orthorhombic TiV2O4 in Cmmm, No. 65; r²SCAN+U; site magnetic moment (max.): 2.11 Bohr magnetons; net magnetization: 0.00 T; energy gain of the FM state over the most stable alternative spin configuration: -213 meV per magnetic atom
tetragonal Mg4MnTe4Se in I-4, No. 82; r²SCAN+rVV10; site magnetic moment (max.): 4.40 Bohr magnetons; net magnetization: 0.00 T; energy gain of the FM state over the most stable alternative spin configuration: -1 meV per magnetic atom
tetragonal Tl3Mn2F7 in I4/mmm, No. 139; r2SCAN; site magnetic moment (max.): 4.19 Bohr magnetons; net magnetization: 0.00 T; energy gain of the FM state over the most stable alternative spin configuration: -36 meV per magnetic atom
orthorhombic TiVO4 in Cmmm, No. 65; r²SCAN+U; site magnetic moment (max.): 0.83 Bohr magnetons; net magnetization: 0.00 T; energy gain of the FM state over the most stable alternative spin configuration: -2 meV per magnetic atom
hexagonal EuGaSn in P63/mmc, No. 194; r2SCAN (remark: the magnetic order is undecided); site magnetic moment (max.): 6.92 Bohr magnetons; net magnetization: 0.00 T; abs(P(EF)): 0.00 %; energy gain of the FM state over the most stable alternative spin configuration: -1 meV per magnetic atom
hexagonal NaTc3As2 in P6/mmm, No. 191; r2SCAN; site magnetic moment (max.): 1.11 Bohr magnetons; net magnetization: 0.00 T; abs(P(EF)): 0.00 %; energy gain of the FM state over the most stable alternative spin configuration: -30 meV per magnetic atom
NaGdBi in I4/mmm; r²SCAN+rVV10 (remark: the magnetic order is undecided); site magnetic moment (max.): 7.50 Bohr magnetons; net magnetization: 0.94 T; abs(P(EF)): 63 %; energy gain of the FM state over the most stable alternative spin configuration: -1 meV per magnetic atom
SrAcCrO4 in I4mm; r2SCAN; site magnetic moment (max.): 2.31 Bohr magnetons; net magnetization: 0.00 T; energy gain of the FM state over the most stable alternative spin configuration: -91 meV per magnetic atom
Ti5Co6In in P-3m1; r2SCAN; site magnetic moment (max.): 1.41 Bohr magnetons; net magnetization: 0.36 T; abs(P(EF)): 91 %; energy gain of the FM state over the most stable alternative spin configuration: 56 meV per magnetic atom
tetragonal Pd4Au in I4/m, No. 87; r2SCAN; site magnetic moment (max.): 0.33 Bohr magnetons; net magnetization: 0.20 T; abs(P(EF)): 68 %; energy gain of the FM state over the most stable alternative spin configuration: 7 meV per magnetic atom
ZnMnF6 in R-3; r2SCAN; site magnetic moment (max.): 2.44 Bohr magnetons; net magnetization: 0.37 T; energy gain of the FM state over the most stable alternative spin configuration: 1 meV per magnetic atom [measured: saturation moment per atom 0.359 μB (LiSbF6 type, 4.2 K, magnetization vs 1/H)]
zinc-blende CoO in F-43m; r2SCAN; site magnetic moment (max.): 2.28 Bohr magnetons; net magnetization: 0.00 T; energy gain of the FM state over the most stable alternative spin configuration: -140 meV per magnetic atom [measured: CoO (NaCl type, Fm-3m): ordered moment 3.8 μB (for Co, extrapolated to 0 K)]
tetragonal SrLaFeO4 in I4mm, No. 107; HSE06; site magnetic moment (max.): 3.91 Bohr magnetons; net magnetization: 0.00 T; energy gain of the FM state over the most stable alternative spin configuration: -205 meV per magnetic atom [measured: SrLaFeO4 (K2NiF4 type, I4/mmm): ordered moment 4.96 μB (single crystal, for Fe)]
orthorhombic ErCoRu in Imma, No. 74; r2SCAN (remark: 4f moments left out); site magnetic moment (max.): 1.64 Bohr magnetons; net magnetization: 0.00 T; abs(P(EF)): 0.00 %; energy gain of the FM state over the most stable alternative spin configuration: -21 meV per magnetic atom
orthorhombic ScMn2 in Cmcm, No. 63; r2SCAN; site magnetic moment (max.): 3.37 Bohr magnetons; net magnetization: 0.01 T; abs(P(EF)): 25 %
orthorhombic NiPt5 in Cmmm, No. 65; r2SCAN; site magnetic moment (max.): 1.23 Bohr magnetons; net magnetization: 0.29 T; abs(P(EF)): 14 %; energy gain of the FM state over the most stable alternative spin configuration: 6 meV per magnetic atom
tetragonal VSeBr in I-4m2, No. 119; r2SCAN (remark: the magnetic order is undecided); site magnetic moment (max.): 1.85 Bohr magnetons; net magnetization: 0.00 T
Zn2VO4 in Imma; r2SCAN; site magnetic moment (max.): 0.77 Bohr magnetons; net magnetization: 0.00 T; energy gain of the FM state over the most stable alternative spin configuration: -16 meV per magnetic atom
tetragonal MnNiAl2 in P4/mmm, No. 123; r2SCAN; site magnetic moment (max.): 3.00 Bohr magnetons; net magnetization: 0.65 T; abs(P(EF)): 7 %; energy gain of the FM state over the most stable alternative spin configuration: 12 meV per magnetic atom [measured: Ni0.5Mn0.5Al (alloy, Pm-3m): saturation moment per atom 0.385 μB (4 K, vibrating sample magnetometry)]
TiSCl in Pmmn; r²SCAN+D4; site magnetic moment (max.): 0.54 Bohr magnetons; net magnetization: 0.00 T; abs(P(EF)): 0.00 %; energy gain of the FM state over the most stable alternative spin configuration: -15 meV per magnetic atom
Th2Zn17-type Sm2Fe15Al2 in R-3m, No. 166; r2SCAN (remark: 4f moments left out); site magnetic moment (max.): 2.81 Bohr magnetons; net magnetization: 1.59 T; abs(P(EF)): 51 %; energy gain of the FM state over the most stable alternative spin configuration: 105 meV per magnetic atom
eta-carbide W4Co2C; r2SCAN; site magnetic moment (max.): 0.97 Bohr magnetons; net magnetization: 0.24 T; abs(P(EF)): 35 %; energy gain of the FM state over the most stable alternative spin configuration: 11 meV per magnetic atom
trigonal ScTaC in P-3m1, No. 164; r2SCAN; site magnetic moment (max.): 0.09 Bohr magnetons; net magnetization: 0.00 T; abs(P(EF)): 0.00 %; energy gain of the FM state over the most stable alternative spin configuration: -22 meV per magnetic atom
monoclinic Cu2MoO5 in C2/m, No. 12; HSE06; site magnetic moment (max.): 0.74 Bohr magnetons; net magnetization: 0.00 T; energy gain of the FM state over the most stable alternative spin configuration: -5 meV per magnetic atom